DFT results

[PET-OMat-S (machine-learned potential)] Al2FeMnPt2Ti2 (P-4m2, no. 115), ruthenium substitutional on iron, 1 in 4: ΔE_sub = -0.65 eV
[r2SCAN+rVV10] Cu5Pd4 (I4/mmm, no. 139): near-Fermi-level density of states (DOS, window half-width ≈ 0.2 eV) = 0.485 states/eV per atom
[PET-MAD-S 1.6 (machine-learned potential)] AlNb2Ta (P4/mmm, no. 123) (remark: without LO-TO splitting): highest-frequency Γ mode without LO–TO splitting = 292 cm⁻¹
[r2SCAN+D3(BJ)] Cu2RbS4V (Ama2, no. 40): computed largest energy gap near the Fermi level = 1.274 eV, computed ε(lowest unoccupied) − ε(highest occupied) = 1.274 eV; vs observed: band gap = 1.45 eV (optical measurement)
[rev-vdW-DF2] HfNi8 (110) surface (I4/mmm, no. 139), 10.7 Å film: E_vac − EF = 5.04 eV
[optB86b-vdW] LaPd4Se2 (P42/mnm, no. 136), barium substitutional on lanthanum, 1 in 4 (remark: doubtful: it includes the strain energy of another functional's geometry): ΔE_sub = 0.71 eV
[vdW-DF-cx] hexagonal ditantalum nitride (P-31m, no. 162), strontium substitutional on tantalum, 1 in 18: near-Fermi-level density of states (DOS, window half-width ≈ 0.4 eV) = 0.331 states/eV per atom
[hybrid DFT (HSE06)] Ga7P3Sb4 (Cm, no. 8), boron substitutional on gallium (site 1 of 7), 1 in 21: computed ε(lowest unoccupied) − ε(highest occupied) = 0.123 eV
[DFT (r2SCAN)] B2GeV5 (Fmmm, no. 69): near-Fermi-level density of states (DOS, window half-width ≈ 0.4 eV) = 0.434 states/eV per atom
[r2SCAN+D3(BJ)-ATM] Ag2Ga2STe3 (C2, no. 5), neutral antisite sulfur on the tellurium sublattice (site 1 of 2), 32-atom cell: computed largest energy gap near the Fermi level = 0.927 eV, computed ε(lowest unoccupied) − ε(highest occupied) = 0.927 eV
[DFT-LDA] MoTaTe4 (Pmn21, no. 31), 2D form, 2 layers (remark: doubtful): E_vac − EF = 5.12 eV
[DFT (PBEsol)] Ge8SiSn5 (Cm, no. 8): cell parameter a = 7.319 Å, b = 4.223 Å, cell length c = 24.33 Å
[r2SCAN+D3(BJ)-ATM] Nb2Pd (P4/nmm), Li substituting for Pd, 1 in 8: near-Fermi-level density of states (DOS, window half-width ≈ 0.4 eV) = 0.781 states/eV per atom
[optB88-vdW] HgGa4P4Se (R3m): effective mass of electrons = 0.08 m0
[BEEF-vdW] Cr2Pt9Ti (P4/mmm, no. 123), iron substitutional on chromium, 1 in 8: near-Fermi-level density of states (DOS, window half-width ≈ 0.4 eV) = 0.913 states/eV per atom, spin polarization near the Fermi level = 38.68 %, net magnetic moment of the simulation cell (spin only) = 24.38 μ_B, maximum atom-resolved spin moment = 3.258 μ_B
[DFT (PBEsol)] Ag2SnTe3 (Cc), neutral Sn interstitial, 36-atom cell, from the pure elements: ΔEf = 0.52 eV
[DFT-LDA] D019 Fe3Ge (P63/mmc, no. 194), lead substitutional on germanium, 16.7% Pb: near-Fermi-level density of states (DOS, window half-width ≈ 0.4 eV) = 0.773 states/eV per atom, spin polarization near the Fermi level = -31.96 %, net magnetic moment of the simulation cell (spin only) = 39.24 μ_B, maximum atom-resolved spin moment = 2.265 μ_B
[OFR2] TiV3 (Fm-3m), Hf substituting for Ti, 1 in 8 (remark: doubtful: it includes the strain energy of another functional's geometry): ΔE_sub = 0.42 eV
[hybrid DFT (HSE06)] CaLa2Ru (100) surface (C2/m, no. 12), 18.8 Å film (remark: doubtful: it includes the strain energy of another functional's geometry): surface energy σ = 0.39 J/m2
[DFT (PBEsol)] CoTeY3 (110) surface (P21/m, no. 11), 6.9 Å film: E_vac − EF = 3.20 eV
[DFT (PBEsol)] Co2HoSi2 (100) surface (I4/mmm, no. 139), 5.7 Å film: E_vac − EF = 4.16 eV
[hybrid DFT (HSE06)] Zr2TiPd3GeSi2 (Imm2): energy at which optical absorption first reaches 10 per micrometre = 1.856 eV, reflectivity R(λ = 589 nm) = 53.65 %, refractive index at 589 nm = 5.862, extinction coefficient at 589 nm = 1.871, refractive index at 193 nm = 1.913, extinction coefficient at 193 nm = 2.540
[DFT (r2SCAN)] TiCr2 (Fd-3m), Zr substituting for Cr, 1 in 16: cell parameter a = 6.900 Å, ⟨d⟩ from the doped site to its 6 NNs = 2.564 Å, ΔV/V (per-atom volumes) = 3.417 %
[DFT (r2SCAN)] MoNb2Ti (110) surface (F-43m, no. 216), 6.8 Å film: surface energy σ = 2.24 J/m2